Computed values

formula; space group; system; expt.; theory; remark; result
FeSi-type osmium monosilicide(001) surface; P2_13; t_film = 7.1 Å; -; PET-OMat-S (machine-learned potential); -; surface formation energy 2.53 J m⁻²
strontium titanium iron oxide (Sr2TiFeO6); Fm-3m; Ca_Sr, on 1 of 8 sublattice sites; -; DFT-PBEsol; -; "density of electronic states g(E) within roughly 0.4 eV on either side of the Fermi level 0.294 states/eV per atom; near-EF spin polarization -93.54 %; cell spin magnetic moment 8 μ_B; largest atomic spin magnetic moment 1.523 μ_B"
ordered GeTe0.25Se0.75; R3m; -; -; PET-OMAD-S (machine-learned potential); -; θD^el 228.9 K
C2 Nb1 Si1; P6_3mc; neutral Si_C (next to 1 Nb and 3 Si), 32-atom cell, chemical potentials of the pure elements; -; DFT (LDA); -; energy of formation 1.62 eV
Ge1 N4 Si2; I-42d; -; -; HSE06@PBE; -; calculated Eg 4.60 eV
Nb1 S6 Se6 Sn4 Zr1; P3m1; -; -; rSCAN; doubtful: it includes the strain energy of another functional's geometry; formation enthalpy -0.71 eV atom⁻¹
rutile manganese difluoride; P4_2/mnm; neutral V_Mn, manganese-rich, 24 atoms/cell; -; MS2; doubtful: it includes the strain energy of another functional's geometry; energy of formation 3.19 eV
titanium molybdenum silicide (Ti2MoSi6); C222; neutral O_i, 36-atom cell, chemical potentials of the pure elements; -; r2SCAN+rVV10; -; energy of formation -0.51 eV
thorium monoantimonide(001) surface; Fm-3m; t_film = 15.7 Å; -; DFT (r2SCAN); -; work function 3.42 eV
aluminum arsenide; -; -; formation enthalpy -27.8 kcal/mol (298 K); WC; doubtful: it includes the strain energy of another functional's geometry; formation enthalpy -0.48 eV atom⁻¹
intermetallic NaSn3; Pm-3m; -; -; DFT (r2SCAN); -; atomic volume 26.2 Å³ per atom
As1 Ga3 P2; Cm; neutral Ga_As (site 2 of 2), 36-atom supercell; -; DFT (r2SCAN); -; "calculated max. energy gap near EF 0.810 eV; calculated HOMO-LUMO energy gap ΔEHL 0.000 eV"
CaMg2Bi2; P-3m1; Li substituting for Mg, 1 in 12; -; DFT (r2SCAN); -; "calculated max. energy gap near EF 1.159 eV; calculated HOMO-LUMO energy gap ΔEHL 0.000 eV"
ordered Cd0.5Mg0.5S0.5Se0.5(11-20) surface; P3m1; t_film = 4.2 Å; -; DFT-PBEsol; -; "avg. NN distance rNN 2.431 Å; film thickness (nucleus to nucleus) 2.563 Å; minimum atomic pair distance r_min 2.383 Å"
ordered Zr0.25Hf0.75O2; P2/m; neutral V_O (site 2 of 4), 24-atom supercell; -; PBE0@PBE; -; "calculated max. energy gap near EF 3.318 eV; calculated HOMO-LUMO energy gap ΔEHL 2.641 eV"
Al3InP2Sb2; Fmm2; -; -; DFT (LDA); doubtful: it includes the strain energy of another functional's geometry; mixing energy relative to In2PSb and Al2PSb in the P-4m2 structure -0.122 meV/atom
AlSc2N3; I4/mmm; (001) surface, 6.5 Å film; -; DFT-PBE; -; surface formation energy 0.91 J m⁻²
iron nickel boride (FeNiB2); Amm2; -; -; DFT-PBEsol; -; "density of electronic states g(E) within roughly 0.2 eV on either side of the Fermi level 0.457 states/eV per atom; mean Fermi speed 2.972 10⁵ m/s; near-EF spin polarization 5.28 %; largest atomic spin magnetic moment 0.930 μ_B"
HfZr2TiO8; I-4; neutral Hf vacancy, 48-atom cell, from the pure elements; -; DFT (LDA); -; energy of formation 17.65 eV
As1 Ga3 P1 Sb1; P3m1; Cd_Ga (next to 1 As and 3 P), on 1 of 12 sublattice sites; -; DFT (LDA); doubtful: it includes the strain energy of another functional's geometry; substitution energy E_sub 0.59 eV
SnSi4C5; R3m; Sb substituting for Si (site 4 of 4), 1 in 28; -; DFT-PBE; -; "length of lattice vector a 3.207 Å; lattice parameter c 39.62 Å; average distance from the impurity site to the 4 nearest atoms 2.126 Å; relative change in mean atomic volume 1.298 %"
AlN; F-43m; (110) surface, 9.3 Å film; AlN (F-43m): smallest direct gap 5.93 eV (film, spectroscopic ellipsometry); DFT (r2SCAN); -; calculated min. direct gap 3.464 eV
intermetallic LuLa; P-6m2; -; -; DFT-PBEsol; -; θD^el 152.4 K
ordered Sn0.5Ge0.5S0.5Se0.5; R3m; -; -; DFT-PBEsol; doubtful: it relaxed to a cell whose proportions differ from the given one's by over 8%; atomic volume 22.7 Å³ per atom